marcasite-type osmium diantimonide by SevenNet-l3i5 (machine-learned potential) -> volume per atom 22 Å^3/atom; vs lab value: volume = 20.95 Å³/atom (diffraction)
zinc-blende gallium(III) nitride (F-43m, no. 216), uniaxially strained by -3% along [111] by DFT-PBEsol -> energy relative to the unstrained structure 12.20 meV per atom, σ_uniaxial (tensile > 0) -10.87 GPa
ZnSc2GeN4 (I-4) by vdW-DF3-opt1 -> volume per atom 13 Å^3/atom
Cs₂CdH₄ (cesium cadmium hydride) (I4/mmm, no. 139) by OFR2 -> computed minimum direct band gap 2.297 eV